Computed values

ZrSnS2Se2 [C2, monoclinic], +1.5% axial strain in the [010] direction; GGA-PBE; theoretical smallest valence-to-conduction band gap at the same k-point: 1.012 eV
AuSe2NbO7 [Cmcm]; LDA+U; V/N: 13.0 A^3/atom
MoReSSe3 [P3m1], at 4 GPa; PBE+D3(BJ); V/N: 17.7 A^3/atom
MgPbO2 [Amm2, orthorhombic]; MACE-MPA-0+D3(BJ) (machine-learned potential); lowest ω_opt(Γ) (< 0 if imaginary): 61.55 1/cm
In2GaYN4 [Pm], at 6 GPa; optB88-vdW; V/N: 14.9 A^3/atom
Ag3Hg3Sn2 [Pmm2, orthorhombic]; r²SCAN (remark: doubtful: it includes the strain energy of another functional's geometry); E_form: 0.14 eV per atom
NaLaTa2O6 [P4/mmm, tetragonal], +2% (110) biaxial strain; GGA-PBE; density of electronic states g(E) within roughly 0.2 eV on either side of the Fermi level: 0.289 states/eV per atom
YAlO3 [R-3c, rhombohedral]; r²SCAN+rVV10; V/N: 10.0 A^3/atom; vs measured: YAlO3 (P63/mmc): volume = 12.34 Å³/atom (diffraction)